Task: estimate the MACE-MPA-0 (machine-learned potential) result for AuGa3 intermetallic in No. 38 (sheared by +1.5% between the [010] and [100] axes).
Answer: strain-induced change in total energy 0.092 meV atom⁻¹ and σ_shear 0.103 GPa

Q: What does PET-OMat-S+D3(BJ) (machine-learned potential) give for MgGeAs2 in No. 33?
A: The G_Hill is 24.74 GPa, the Hill Young's modulus EH is 64.79 GPa, the Poisson's ratio (Voigt–Reuss–Hill average) is 0.309, the longitudinal sound velocity vl (polycrystalline) is 4.644 km/s, the isotropic aggregate VS is 2.440 km/s and the elastic Debye temperature θD is 279.1 K.

Q: What does GW (G₀W₀@PBE) give for HfGeSi2O8 in No. 6?
A: The theoretical direct band gap is 4.024 eV.

Q: What does DFT-LDA give for RhCo intermetallic in No. 166 (remark: not the ground state)?
A: The formation energy is 0.10 eV/atom.

Task: estimate the GGA-PBEsol result for PtNi7Ge2Si6 in No. 6 (ε_biax = +1.2% in the (010) plane).
Answer: maximum first-shell Si–neighbour separation r_max 2.756 Å and strain perpendicular to the (010) plane -1.452 %

Q: What does r2SCAN meta-GGA give for the beryllium tantalum vanadium carbide Be2TaVC2 in No. 187 (+1.5% biaxial strain in (10-10), no Poisson relaxation)?
A: The electronic density of states near the Fermi level (within about 0.2 eV) is 0.470 states/eV per atom.

Q: What does DFT-LDA give for defect chalcopyrite CdIn2Te4?
A: The cell volume per atom is 32.9 Å³ per atom.
In experiments on it, the volume is 34.10 Å³/atom (diffraction).

Task: estimate the optB88-vdW result for Mo2S3Se in No. 11.
Answer: theoretical electronic band gap 0.71 eV
Experimentally, Mo2S3Se (alloy, P63/mmc) has an optical gap of 1.79 eV (1 layer, photoluminescence).

Task: estimate the PET-OMat-S (machine-learned potential) result for rutile NiF2 in P42/mnm (remark: without LO-TO splitting).
Answer: maximum zone-center phonon frequency (no LO-TO splitting) 507 cm^-1

Task: estimate the BLYP result for Sn5C3 in P-43m.
Answer: electronic density of states near the Fermi level (within about 0.2 eV) 0.216 states/eV per atom, G_Hill 32.62 GPa, Hill Young's modulus EH 82.53 GPa, elastic stiffness coefficient c11 93.37 GPa, elastic stiffness coefficient c12 41.15 GPa and elastic stiffness coefficient c44 37.85 GPa

Q: What does GGA-PBEsol give for the magnesium cadmium mercury telluride MgCd2HgTe4 in No. 8 (ε_[001] = +1.2%, uniaxial)?
A: The electron band mass is 0.07 m_e.

Task: estimate the HSE06@PBE result for K2BaGeO4 in I-4.
Answer: theoretical direct band gap 4.624 eV

Q: What does r2SCAN+rVV10 give for Bi7AsSe4 in No. 156 (remark: doubtful: it includes the strain energy of another functional's geometry)?
A: The formation energy is -0.16 eV/atom.

Q: What does PBE+D3(BJ) give for Cd2AsPTe6 in No. 8?
A: The cell volume per atom is 30.5 Å³ per atom.

Task: estimate the GGA-PBE result for LuTaO4 in P2/c (+3% biaxial strain in the (001) plane).
Answer: lattice constant a 5.156 Å, unit-cell edge length b 5.928 Å, c-axis lattice parameter 5.124 Å, density ρ 8.913 g cm⁻³, mean nearest-neighbor separation 1.992 Å and smallest first-neighbour distance of lutetium 2.203 Å
When LuTaO4 (M'-type fergusonite, P2/a, P2/c) is measured, a = 5.237, b = 5.424, c = 5.058 Å (ceramic, P2/a setting, powder XRD, on the paper's own axes). When unstrained LuTaO4 (phase not stated) is measured, the density is 9.75 g/cm³.

Q: What does GGA-PBE give for the scandium yttrium nitride ScYN2 in No. 123?
A: The formation energy is -1.75 eV/atom.

Task: estimate the GGA-PBEsol result for CaMg2PBi in No. 156 (ε_biax = +2.4% in the (11-20) plane) (remark: doubtful).
Answer: electron band mass 0.11 m_e

Task: estimate the DFT-LDA result for the tungsten molybdenum oxide W3MoO12 in No. 99 (pressurized to 16 GPa) (remark: doubtful: the gap is so narrow that the bands may be inverted).
Answer: harmonic average of the effective mass of holes over crystal directions 1.546 m_e

Task: estimate the DFT-LDA result for a free-standing 2D crystal of molybdenum sulfide MoS2.
Answer: wavenumber of the lowest-lying optical phonon at the Brillouin zone centre (negative if imaginary) 290.1 cm^-1

Q: What does r2SCAN meta-GGA give for Ca3NBi in Pm-3m (on the lattice of Sr3NBi)?
A: The mean nearest-neighbor separation is 2.832 Å and the avg. NN distance at the Ca site (2 neighbors) is 2.615 Å.

Task: estimate the GGA-PBEsol result for Co4GeSi3 in P21.
Answer: lattice constant a 6.272 Å, unit-cell edge length b 4.442 Å, c-axis lattice parameter 6.301 Å, density ρ 7.428 g cm⁻³, mean nearest-neighbor separation 2.311 Å and β (conventional cell) 90.04 degrees

Q: What does GGA-PBE give for the silver indium antimonide AgInSb2 in No. 12?
A: The formation energy is 0.13 eV/atom.

Q: What does GGA-PBE give for the hafnium molybdenum sulfide HfMoS5 in No. 6?
A: The electronic density of states near the Fermi level (within about 0.2 eV) is 0.412 states/eV per atom.

Q: What does GGA-PBEsol give for ZrGeSiO6 in No. 3?
A: The cell volume per atom is 18.3 Å³ per atom.